formula; symmetry; case; functional; remark; calculated minimum direct energy gap [eV]; experimental value
InGaS2; P-6m2; +2% biaxial strain in the (0001) plane; HSE; -; 1.543; -
Na2Li2OSe; R-3m; -; revPBE+D3(BJ); -; 1.400; -
In4Te2SeS; P3m1; -; PBE0; -; 1.321; -
MgZn2O3; Imm2; +3% biaxial strain in the (001) plane, other dimensions held; HSE06@PBE; -; 2.958; MgZn2O3 (alloy, P63mc): band gap 3.99 eV (film, optical transmission)
TlMgLaMoO6; F-43m; -; DFT-LDA; -; 1.806; -
3C-germanium carbide; -; -; HSE06@PBE; -; 4.392; -
Mg5ZnSe6; Cmmm; -; HSE06@PBE; -; 1.505; -
ZrO2; P42/nmc; -; PBE0; -; 6.556; ZrO2 (tetragonal, P42/nmc): smallest direct gap 5.87 eV (film, nanostructure, 5 nm layers in Al2O3 nanolaminate, Al2O3 absorption subtracted, optical transmission and reflection)
K2TaNbO6; R3m; at 4 GPa; r²SCAN; -; 2.464; -
B2NP; R3m; -; r²SCAN0; -; 3.166; -
aluminum antimonide; F-43m; -; PBE0@PBE; -; 3.073; smallest direct gap 2.3 eV
HgZnS2; P63mc; +2.4% uniaxial strain along [11-20], other dimensions held; HSE06@PBE; -; 1.295; -
3C-SiC; F-43m; at 2.5 GPa; PBE0@PBE; -; 6.412; SiC (cubic, F-43m) at ambient pressure: smallest direct gap 6.0 eV (300 K)
zinc silicate; I-42m; -; GGA-PBE; -; 3.450; Zn2SiO4 (willemite, R-3): band gap 5.4 eV
cadmium sulphide; P6_3mc; -; HSE06@PBE; -; 2.073; CdS (sphalerite, F-43m): band gap 2.42 eV (298 K)
orthorhombic calcium chloride; Pnnm; +2.4% biaxial strain in the (010) plane; GW (G0W0@PBE); -; 8.125; unstrained CaCl2 (Pnnm): band gap 10.5 eV (single crystal, XPS and quantum yield)
AlIn4GaTe3Se3; -; freestanding sheet, +0.75% biaxial strain in its plane; GGA-PBE; -; 1.469; -
W2SSe3; P3m1; -; GGA-PBEsol; -; 1.325; -
LaYO3; P3m1; -; MS2; -; 4.705; -
Na4BrCl3; Pm-3m; +4.5% biaxial strain in the (001) plane, other dimensions held; HSE06@PBE; -; 5.799; -
zinc-blende cadmium telluride; -; -; GW (G0W0@PBEsol); -; 1.293; band gap 1.45 eV (cubic)
Ge3Si7; Imm2; at 6 GPa; GGA-PBE; -; 0.311; -
In4Se3S; P3m1; +2.4% biaxial strain in the (0001) plane; PBE0@PBE; doubtful: the gap is so narrow that the bands may be crossed or inverted; 0.109; -
HfZrSnGeO8; Pm; -1.5% uniaxial strain along [001], other dimensions held; HSE06@PBE; -; 4.010; -